Calculated properties

According to HSE06 hybrid DFT, monoclinic AgZnGaS3 (Cm, monoclinic) (-2% (001) biaxial strain) has a calculated direct band gap of 2.037 eV and an orientationally averaged effective hole mass (harmonic average) of 0.987 m_0.
According to DD-r2SCANH, trigonal BaAg2C2O6 (P-3, trigonal) (lattice fixed to that of PbAg2C2O6) has a calculated direct band gap of 6.221 eV.
At the B3PW91 level, PbBPO5 (P3121) (-1.2% biaxial strain in the (10-10) plane) shows a calculated direct band gap of 6.549 eV and a median ħω of optical transitions of 12.05 eV.
According to DFT (PBEsol), orthorhombic Y3NbO7 (Cmcm, orthorhombic) (+1.6% (001) biaxial strain) has a calculated direct band gap of 3.066 eV.
At the HSE06 hybrid DFT level, Cs2Tl3I2Br3 (C2/m) shows a calculated direct band gap of 3.691 eV and an orientationally averaged effective hole mass (harmonic average) of 0.914 m_0.
At the HSE06 hybrid DFT level, cubic Rb3RhH6 (Fm-3m, cubic) (1.5 GPa) shows a calculated direct band gap of 4.728 eV.
At the AK13 level, triclinic Rb2Al2Se3S (P1, triclinic) shows a calculated direct band gap of 5.021 eV.
According to RS-DDH, rhombohedral Lu3BiO6 (R-3, rhombohedral) has a calculated direct band gap of 4.264 eV.
When N2 (Pa-3) is measured, the optical gap is 8.5 eV (film, 6 K, VUV absorption). At the r2SCAN+D3(BJ) level, N (P21) shows a calculated direct band gap of 7.673 eV.
At the evGW0@r2SCAN level, GaInPAs (Pmm2) shows a calculated direct band gap of 1.235 eV.
At the HSE06 hybrid DFT level, BaBiSe2F (P4/nmm) (+1.5% uniaxial strain along [110], other dimensions held) shows a calculated direct band gap of 1.114 eV, a total energy per atom referenced to zero strain of 1.701 meV per atom and a σ (uniaxial, tension positive) of 1.440 GPa.
At the HSE06 hybrid DFT level, rhombohedral BaSrZr2O6 (R3m, rhombohedral) shows a calculated direct band gap of 4.875 eV.